Rb2BeF4 (Pnma): theory against experiment

Volume
- lab: 16.21 Å³/atom (diffraction)
- calculated, PBE0: 16.92 Å³/atom
- calculated, r²SCAN: 16.27 Å³/atom
- calculated, r2SCAN+rVV10: 15.89 Å³/atom